First-principles data

According to PBEsol, MgSiO$_{3}$ post-perovskite has a volume of 8.2 Å³ per atom. Measurements on MgSiO3 (Pbca) find a volume of 10.42 Å³/atom (diffraction).